Q: What does GW (G₀W₀@HSE06) give for Ca2PtO4 (space group #65)?
A: The computed band-gap energy is 4.02 eV.

Task: estimate the DD-r2SCANH result for H2SO4 (space group #15) (under an applied pressure of 1.5 GPa).
Answer: computed band-gap energy 11.35 eV

Q: What does HSE06 give for PtAl5 (space group C2/m)?
A: The computed band-gap energy is 0.00 eV.

Task: estimate the HSE06 result for fcc Ir (space group #225) (uniaxial ε_[110] = +1.6%, ε⊥ = 0).
Answer: computed band-gap energy 0.00 eV
Measurements on unstrained Ir (fcc, Fm-3m) find a band gap of 0 eV (a metal, no gap).

Q: What does HSE06 give for Sn2Ge2SeS2Te (space group #6)?
A: The computed band-gap energy is 0.72 eV.

Q: What does PBE0 give for Cs2K2OAt2 (space group #139)?
A: The computed band-gap energy is 2.96 eV.

Q: What does r2SCAN+SOC give for CsRbAuF6 (space group #8)?
A: The computed band-gap energy is 0.00 eV.

Q: What does rev-vdW-DF2 give for Ta2HfB6 (space group #191) (fixed Ta2NbB6 cell)?
A: The computed band-gap energy is 0.00 eV.

Task: estimate the r2SCANh result for Na2CuAs (space group #63).
Answer: computed band-gap energy 1.37 eV

Task: estimate the LC-ωPBE result for KLaSn2O6 (space group #44).
Answer: computed band-gap energy 9.21 eV

Task: estimate the r2SCAN+D3(BJ) result for Zr2SnS2Se4 (space group P3m1).
Answer: computed band-gap energy 0.55 eV

Task: estimate the PBEsol result for Pt5Ag (space group #65).
Answer: computed band-gap energy 0.00 eV

Q: What does TM give for CsAuC2 (space group #123)?
A: The computed band-gap energy is 1.75 eV.

Q: What does PBE0 give for Ga4Al4P3As5 (space group #8) (fixed In4Al4P3As5 cell)?
A: The computed band-gap energy is 2.09 eV.

Task: estimate the PBEsol+D3(BJ) result for wurtzite ZnS ([0001]–[11-20] shear strain: +4.5%).
Answer: computed band-gap energy 2.00 eV
Measurements on unstrained ZnS (2H, P63mc) find a band gap of 3.91 eV (2 K, gap at Gamma).

Q: What does SCAN+rVV10 give for CoIr3Sb4Te4 (space group R3)?
A: The computed band-gap energy is 0.61 eV.

Q: What does r2SCAN give for α-Al4SiC4 (uniaxial strain ∥ [1-100]: +2%)?
A: The computed band-gap energy is 1.31 eV.
Experimentally, unstrained Al4SiC4 (hexagonal wurtzite-type Al4SiC4, P63mc) has a band gap of 2.5 eV (phase modulated spectroscopic ellipsometry).

Task: estimate the PBEsol result for Pb7SSe5Te (space group #160).
Answer: computed band-gap energy 0.24 eV

Task: estimate the WC result for Co2HfSi2 (space group I4/mmm) (-1% biaxial strain in the (110) plane).
Answer: computed band-gap energy 0.00 eV

Task: estimate the HSE06 result for YZrPtPd (space group #216).
Answer: computed band-gap energy 0.00 eV

Q: What does HSE06+D3(BJ) give for SbClBr2 (space group #1)?
A: The computed band-gap energy is 3.78 eV.

Task: estimate the r2SCAN+D3(BJ) result for CaMgBiI (space group #166).
Answer: computed band-gap energy 1.72 eV

Task: estimate the HSE06 result for Ba3La4O9 (space group #146).
Answer: computed band-gap energy 4.38 eV

Q: What does HSE06 give for La2CuZnN (space group #123)?
A: The computed band-gap energy is 0.00 eV.